Simulation summary

formula, space group, case, experiment, functional, theoretical electronic band gap [eV]
trigonal GeSi5, "P3m1, trigonal", -, -, GGA-PBE, 0.6
TiSiO4, Pmn21, "(100) surface, 8.5 Å film", -, HSEsol, 3.7
rhombohedral Cd2HfSnO6, "R3, rhombohedral", -, -, HSE03, 3.4
NiZnAl4, I422, -, -, GGA-PBEsol, 0.0
triclinic Au6CdZrSe4S2, "P1, triclinic", -, -, GGA-PBEsol, 0.4
KYF4, -, "(11-20) film, about 8 Å thick (on the ordered crystal's own axes), with Rb for the outermost K", -, r²SCAN, 7.2
HfO2, Pca21, "(100) surface, 10.4 Å film", "HfO2 (phase not stated): band gap 5.6 eV (approximate, gate dielectric)", HSE06@PBE, 6.0
trigonal Zn3S2Se, "P3m1, trigonal", -, -, GGA-PBEsol, 1.5
rhombohedral ordered Cs0.5Rb0.5F(11-20) slab, "R-3m, rhombohedral", 8.4 Å thick layer, -, PBE+D3, 4.3
monoclinic In2GaAl2N5, "Cm, monoclinic", -, -, HSE06@PBE, 2.2
MnP, Pnma, "(001) surface, 11.6 Å film", "bulk MnP (Pnma): band gap 0 eV (a metal, no gap)", WC, 0.0
alpha-GeSe, Pnma, "sheet, 1 layer", "GeSe (Pnma): band gap 1.26 eV (nanostructure, 4 layers, diffuse reflectance)", WC, 1.1
trigonal ordered Cd0.5Zn0.5Te(11-20) slab, "P3m1, trigonal", 9.0 Å thick layer, -, HSE06@PBE, 2.4
triclinic HfZrW2O10, "P1, triclinic", -, -, HSE06@PBE, 3.9
monoclinic AgPS3, "C2/m, monoclinic", -, -, r²SCAN, 1.5
NaCl-type HfC, -, -, -, RPBE, 0.0
C, Fd-3m, "(111) surface, 16.5 Å film, hydrogen-capped", "bulk C (diamond, Fd-3m): band gap 5.5 eV", GGA-PBEsol, 2.6
rhombohedral ordered ZnS0.5Se0.5, "R3m, rhombohedral", -, -, GGA-PBEsol, 1.4
cubic Ba4TiSn3O12, "Im-3m, cubic", -, -, PBE0, 4.2
zinc-blende CdTe, "F-43m, cubic", -, band gap 1.45 eV (cubic), r²SCAN, 1.3
cubic AlP, -, -, "band gap 2.45 eV (zincblende, 298 K, indirect)", LDA, 1.5
BN, Fmm2, "sheet, 3 layers", "BN (hexagonal, P63/mmc): band gap 5.9 eV (monolayer, 298 K, approximate value)", rev-vdW-DF2, 3.8
orthorhombic Sr2Ca2SiGe(100) slab, "Pmn21, orthorhombic", 9.8 Å thick layer, -, HSE06@PBE, 0.6
monoclinic Co3Al8(100) slab, "C2/m, monoclinic", 8.0 Å thick layer, -, LDA, 0.0
tetragonal YOCl, "P4/nmm, tetragonal", -, -, PBE0@PBE, 7.5
orthorhombic ZnSeO3, "Pnma, orthorhombic", -, -, HSE, 5.1
monoclinic YScTaNbO8, "P2, monoclinic", -, -, GGA-PBE, 3.8
trigonal Sn2GeSe6, "P-31m, trigonal", "sheet, 1-layer", -, HSE06@PBE, 1.0
monoclinic MoRuNi, "C2/m, monoclinic", -, -, GGA-PBEsol, 0.0
tetragonal Sr2ZrSnO6(100) slab, "P4/mbm, tetragonal", 11.6 Å thick layer, -, HSE03, 3.5
trigonal CuI, "P3m1, trigonal", "sheet, layer count 2", bulk CuI (F-43m): band gap 2.95 eV, PBE+D3(BJ), 1.8
monoclinic ordered CoGe0.5Si0.5, "P21, monoclinic", -, -, rev-vdW-DF2, 0.0